Simulation summary

| Compound | Space group | System | experimental value | Functional | Remark | Result |
|---|---|---|---|---|---|---|
| HfSn2S6 | - | substitutional In impurity at the Sn site in a sheet, 1 in 8 | - | r2SCAN | - | a-axis lattice constant 6.360 Å; geometric thickness (center to center of the outermost atoms) 2.957 Å; mean dopant-site bond length (CN = 6) 2.632 Å; relative change in area per atom -0.260 % |
| CuInSnS4 thiospinel | #74 | substitutional Te impurity at the S site (next to 1 Cu, 2 In and 1 Sn), 1 in 16 | - | r2SCAN | - | a-axis lattice constant 7.500 Å; b 7.541 Å; cell parameter along the c axis 10.57 Å; mean dopant-site bond length (CN = 4) 2.757 Å; atomic volume change ΔΩ/Ω0 2.563 % |
| Nb4SnSe8 | #216 | substitutional As impurity at the Sn site, 1 in 4 | - | r2SCAN | - | a-axis lattice constant 10.64 Å; mean dopant-site bond length (CN = 4) 2.576 Å; atomic volume change ΔΩ/Ω0 -0.033 % |
| NiCu3 | #123 | - | - | r2SCAN | - | a-axis lattice constant 2.513 Å; cell parameter along the c axis 7.054 Å |
| ZrTi2NiSi4 | #6 | substitutional vanadium impurity at the Zr site, 1 in 4 | - | r2SCAN | - | a-axis lattice constant 5.022 Å; b 3.721 Å; cell parameter along the c axis 6.280 Å; mean dopant-site bond length (CN = 14) 2.897 Å; atomic volume change ΔΩ/Ω0 -1.788 % |
| Mg2Zn3O5 | #5 | - | - | HSE06 | - | a-axis lattice constant 10.18 Å; b 4.565 Å; cell parameter along the c axis 7.203 Å; density 4.538 g/cm³; average nearest-neighbor distance ⟨dNN⟩ 1.970 Å; conventional unit cell angle β 134.8 degrees |
| Si2CGe | #8 | substitutional Ga impurity at the Si site (site 4 of 6), 8.33% Ga | - | r2SCAN | - | a-axis lattice constant 12.82 Å; b 3.447 Å; cell parameter along the c axis 8.579 Å; mean dopant-site bond length (CN = 2) 2.096 Å; atomic volume change ΔΩ/Ω0 0.377 % |
| RbK2SbBr6 | #146 | - | - | r2SCAN | - | a-axis lattice constant 8.138 Å; cell parameter along the c axis 20.93 Å |
| Nb4Mo5 | #164 | substitutional Ta impurity at the Nb site (next to 8 Mo and 6 Nb), 1 in 16 | - | r2SCAN | - | a-axis lattice constant 4.530 Å; cell parameter along the c axis 8.391 Å; mean dopant-site bond length (CN = 14) 2.971 Å; atomic volume change ΔΩ/Ω0 -0.018 % |
| In3Ga3B2As8 | #6 | substitutional Cd impurity at the In site (site 2 of 3), 1 in 6 | - | r2SCAN | - | a-axis lattice constant 6.975 Å; b 3.893 Å; cell parameter along the c axis 13.20 Å; mean dopant-site bond length (CN = 4) 2.589 Å; atomic volume change ΔΩ/Ω0 -0.601 % |
| Hf3Ge2 | #127 | substitutional Ag impurity at the Hf site (4-fold site), 1 in 18 | - | r2SCAN | - | a-axis lattice constant 7.092 Å; cell parameter along the c axis 3.711 Å; mean dopant-site bond length (CN = 4) 2.809 Å; atomic volume change ΔΩ/Ω0 -0.477 % |
| TiCoNiCu | #99 | - | - | PBEsol | - | a-axis lattice constant 2.969 Å; cell parameter along the c axis 5.301 Å; density 8.139 g/cm³; average nearest-neighbor distance ⟨dNN⟩ 2.461 Å; closest atom–atom distance 2.452 Å |
| CaAuP | #194 | - | a = 4.245, c = 7.87 Å (diffraction) | r2SCAN | - | a-axis lattice constant 4.263 Å; cell parameter along the c axis 7.949 Å; density 7.116 g/cm³; average nearest-neighbor distance ⟨dNN⟩ 2.695 Å; closest atom–atom distance 2.461 Å |
| Ga3AlBAs5 | #8 | - | - | PBEsol | - | a-axis lattice constant 12.84 Å; b 19.31 Å; cell parameter along the c axis 9.513 Å |
| Cu3AsS4 | #121 | - | a = 5.29, c = 10.438 Å (single crystal, single-crystal X-ray diffraction) | r2SCAN | - | a-axis lattice constant 5.259 Å; cell parameter along the c axis 10.48 Å |
| Cr3Si-type V3Ge | - | substitutional Ca impurity at the vanadium site, 1 in 24 | - | r2SCAN | - | a-axis lattice constant 4.783 Å; mean dopant-site bond length (CN = 14) 2.900 Å; atomic volume change ΔΩ/Ω0 3.029 % |
| inverse Heusler Mn2CoGe | F-43m | Zn substituting for Mn (next to 4 Ge and 4 Mn), 1 in 16 | - | PBEsol | doubtful | a-axis lattice constant 5.671 Å; mean dopant-site bond length (CN = 8) 2.499 Å; atomic volume change ΔΩ/Ω0 1.229 % |
| Mn2Cr3AlSe8 | R-3m | S substituting for Se (next to 3 Cr and 1 Mn), 1 in 16 | - | r2SCAN | - | a-axis lattice constant 7.532 Å; cell parameter along the c axis 18.37 Å; mean dopant-site bond length (CN = 4) 2.455 Å; atomic volume change ΔΩ/Ω0 -0.929 % |
| L21 FeCo2Ge | - | substitutional Sn impurity at the Co site, 1 in 16 | - | r2SCAN | - | a-axis lattice constant 5.788 Å; mean dopant-site bond length (CN = 8) 2.652 Å; atomic volume change ΔΩ/Ω0 4.491 % |
| Sc2Ir3Rh3B4 | P2/m | Au substituting for Rh (site 1 of 3), 1 in 6 | - | PBEsol | - | a-axis lattice constant 5.299 Å; b 3.107 Å; cell parameter along the c axis 9.281 Å; mean dopant-site bond length (CN = 4) 2.270 Å; atomic volume change ΔΩ/Ω0 1.484 % |
| In5GaP6 | #5 | - | - | r2SCAN | - | a-axis lattice constant 13.03 Å; b 5.828 Å; cell parameter along the c axis 8.248 Å |
| rhombohedral BiFeO3 | R3c | Hf substituting for Bi, 1 in 6 | - | r2SCAN | - | a-axis lattice constant 5.531 Å; cell parameter along the c axis 13.92 Å; mean dopant-site bond length (CN = 6) 2.120 Å; atomic volume change ΔΩ/Ω0 -1.300 % |
| D019 Ti3Sn | #194 | substitutional As impurity at the Sn site, 1 in 6 | - | r2SCAN | - | a-axis lattice constant 5.846 Å; cell parameter along the c axis 4.724 Å; mean dopant-site bond length (CN = 12) 2.852 Å; atomic volume change ΔΩ/Ω0 -1.993 % |
| ScTa2Al4 | #139 | substitutional Cd impurity at the Sc site, 1 in 4 | - | r2SCAN | - | a-axis lattice constant 6.765 Å; cell parameter along the c axis 5.423 Å; mean dopant-site bond length (CN = 4) 2.859 Å; atomic volume change ΔΩ/Ω0 0.430 % |